Calculated properties

| crystal | space group | case | functional | remark | result | experiment |
|---|---|---|---|---|---|---|
| WSnS3Te | #156 | - | r2SCAN+D3(BJ) | - | theoretical bandgap energy 0.00 eV | - |
| GeBi2Sb2Te7 | #164 | - | rev-vdW-DF2 | doubtful: the gap is so narrow that the bands may be inverted | direction-averaged hole mass mh (harmonic mean) 0.064 m0 | - |
| Hf3Ti5N8 | #10 | - | PW91 | - | density of states N(E) averaged over approximately EF ± 0.4 eV 0.402 states/eV per atom | - |
| Na2NiF6 | Fm-3m | - | DFT-PBEsol | - | ΔEf -2.23 eV per atom | - |
| ReO3-type tungstic oxide | - | - | LAK | - | volume 13.9 Å^3/atom | WO3 (P21/c): volume 13.24 Å³/atom (diffraction) |
| Pb4C3Ge | #215 | - | DFT-PBE | - | Poisson's ratio (Hill) 0.279; longitudinal wave velocity of the polycrystalline aggregate 3.462 km s⁻¹; aggregate shear-wave velocity VS 1.916 km s⁻¹; elastic Debye temperature θD 225.1 K | - |
| NaLaZr2O6 | #25 | at 6 GPa | DFT-PBE | - | volume 13.8 Å^3/atom | - |
| LiAuCl2 | R-3m | on the lattice of LiAgCl2 | DFT-r2SCAN | - | effective mass of electrons 0.38 m0 | - |
| VFeO3 | #146 | on the lattice of CrFeO3 | revPBE | - | theoretical bandgap energy 0.00 eV | - |
| KCuCrN2 | #115 | - | PET-OMat-S (machine-learned potential) | - | volume 15.4 Å^3/atom | - |
| NbW3S8 | #187 | - | DFT (LDA) | doubtful | density of states N(E) averaged over approximately EF ± 0.4 eV 0.187 states/eV per atom | - |
| In2Al2P3As | #160 | -3.6% biaxial strain in the (0001) plane | DFT-PBE | - | effective mass of electrons 0.27 m0 | - |
| AuAl3 | #139 | - | MACE-MPA-0 (machine-learned potential) | - | volume 16.7 Å^3/atom | - |
| In3Ga2AlN6 | #8 | -1% uniaxial strain along [001] | DFT-PBE | - | unit-cell edge length a 12.48 Å; b 3.378 Å; cell parameter along the c axis 7.993 Å; volumetric mass density 6.066 g cm⁻³; mean nearest-neighbour distance 2.012 Å; smallest first-neighbour distance of nitrogen 1.902 Å | - |
| RuIr2Co | C2/m | +1.6% biaxial strain in the (001) plane | TPSS | - | total magnetic moment per atom 0.38 Bohr magnetons per atom | - |
| vanadium disilicide (VSi2) | #180 | on the lattice of TaSi2 | DFT (LDA) | - | mean nearest-neighbour distance 2.563 Å; mean V-site bond distance (CN = 10) 2.676 Å | - |
| Co3Au3Sn2 | #38 | - | DFT-PBEsol | doubtful | unit-cell edge length a 4.072 Å; cell parameter along the c axis 11.23 Å; smallest first-neighbour distance of tin 2.646 Å | - |
| CdPbSe2 | #123 | - | DFT (LDA) | - | C33 142.2 GPa; C44 20.50 GPa | - |
| rhombohedral germanium monotelluride | - | - | DFT-PBEsol | - | volume 26.2 Å^3/atom | GeTe (Fm-3m): volume 27.27 Å³/atom (diffraction) |
| TiOS | #65 | - | DFT-r2SCAN | doubtful: it includes the strain energy of another functional's geometry | ΔEf -2.26 eV per atom | - |
| SnGeS4 | - | sheet, on the lattice of SnGeSe4 | DFT-PBE | - | conduction band minimum below the vacuum level 5.86 eV | - |
| Ge3SSeTe | #156 | - | DFT-PBEsol | without LO-TO splitting | top zone-centre optical mode 227 1/cm | - |
| CaMg2Bi2 | P-3m1 | - | PET-OMAD-S (machine-learned potential) | - | volume 29.4 Å^3/atom | volume 29.57 Å³/atom (173 K, diffraction) |
| RuNiAl2 | #123 | -1% biaxial strain in the (110) plane | RPBE | - | volume 12.9 Å^3/atom | - |
| alpha-Cs3Sb2Cl9 | P321 | -0.75% biaxial strain in the (11-20) plane | PBE0@PBE | - | theoretical bandgap energy 3.73 eV | unstrained Cs3Sb2Cl9 (P321): optical gap 2.86 eV (single crystal, 295 K, UV-vis absorption edge) |
| Fe5Co3 | #229 | - | DFT (LDA) | - | density of states N(E) averaged over approximately EF ± 0.2 eV 0.683 states/eV per atom; spin polarization ratio near the Fermi energy -36.22 %; maximum spin magnetic moment on a single atom 2.595 μ_B | - |
| CdSr3F8 | #12 | - | PET-MAD-S 1.6 (machine-learned potential) | - | bulk modulus B 81 GPa | - |
| germanium(II) sulfide (GeS) | - | nanosheet | DFT-PBEsol | - | valence band maximum below the vacuum level 4.52 eV | - |
| FeMo2 | #164 | P-3m1 order with 42% unlike pairs | vdW-DF-cx | - | density of states N(E) averaged over approximately EF ± 0.4 eV 0.892 states/eV per atom; spin polarization ratio near the Fermi energy 9.65 %; maximum spin magnetic moment on a single atom 2.156 μ_B; energy relative to the P-3m1 ordering with 67% unlike pairs -23.73 meV per atom | - |
| InGaPAs | Pmm2 | +1% biaxial strain in the (100) plane | PET-MAD-S 1.6+D3(BJ) (machine-learned potential) | - | frequency of the lowest Γ-point optical mode (negative values denote imaginary frequencies) 75.04 1/cm | - |
| BaSrRu2O6 | #38 | - | DFT-PBE | - | density of states N(E) averaged over approximately EF ± 0.2 eV 0.616 states/eV per atom; spin polarization ratio near the Fermi energy -8.83 %; maximum spin magnetic moment on a single atom 0.300 μ_B | - |
| half-Heusler TiPtGe | #216 | +1.6% biaxial strain in the (001) plane | DFT-PBEsol | doubtful | effective mass of electrons 0.51 m0 | - |